Simulation summary

Calculations on Mg2MnO3 (I4/mmm) with r2SCAN+U yield a net magnetization of 0.00 μB/atom.
With r2SCAN+U, fully quasi-harmonic, we obtain for MnB2O4 (I-4) a fully quasiharmonic direction-averaged coefficient of linear thermal expansion at room temperature (r²SCAN+U) of 4.7 ×10⁻⁶ K⁻¹.
As measured, RbFeO2 (Pbca) has a volume of 16.86 Å³/atom (298 K, diffraction). With r2SCAN+U, we obtain for rubidium ferrite (Pna21) a volume per atom of 17.2 Å^3/atom.
With r2SCAN+U, we obtain for cobalt tetrafluoride (P-1) a ΔEf of -1.65 eV atom⁻¹.
With r2SCAN meta-GGA, we obtain for strontium carbonate (R3m) a high-frequency dielectric constant ε∞ (r2SCAN) of 2.71.
With r2SCAN+U, we obtain for Li4Fe2Ti2O9 (Cmmm) a volume per atom of 9.8 Å^3/atom.
Calculations on Ag2VO2(PO4) (C2/m) with r2SCAN meta-GGA yield a ΔEf of -1.82 eV atom⁻¹.
Calculations on Bi2ZnO6 (P42/mnm) with r2SCAN meta-GGA yield a crystallographic density Dx of 8.35 g cm⁻³, an energy relative to competing phases of 48 meV atom⁻¹, a cohesive energy Ec of 3.62 eV atom⁻¹ and a density of states at the Fermi level of 0.04 per eV per atom.